Calculated properties

Formula; Symmetry; Theory; Formation energy [eV per atom]; expt.
Co2O3; #60; r²SCAN; -1.28; -
KTlGeSe3; #12; r²SCAN+rVV10; -0.72; -
GdNbRu2; #225; r²SCAN; -0.21; -
NbCoAs; #62; r²SCAN; -0.50; -
La3NS3; #62; HSE; -2.24; -
ZnAl8; #139; r²SCAN; 0.02; -
TlMn2S4; #10; r²SCAN; -0.76; -
GeTeSe; P21/c; r²SCAN+D4; -0.15; -
RhCu8; #139; r²SCAN; 0.01; -
3R-CaSi2; R-3m; optB86b-vdW; -0.43; CaSi2 (6-layer polytype, R-3m): formation enthalpy = -113.4 kJ/mol (powder, 298 K, Knudsen effusion mass spectrometry and microbalance)
Ca3GaAs3; #62; r²SCANh; -1.22; -
Ga2Te5; #87; r²SCAN+rVV10; -0.29; -
Cu2CdSiTe4; #121; B3LYP; -0.33; -
SrSn4; #63; r²SCAN; -0.29; -
In2TeS2; #109; r²SCAN+rVV10; -0.62; -
Ba4Hf3TiO12; Amm2; HSE; -3.40; -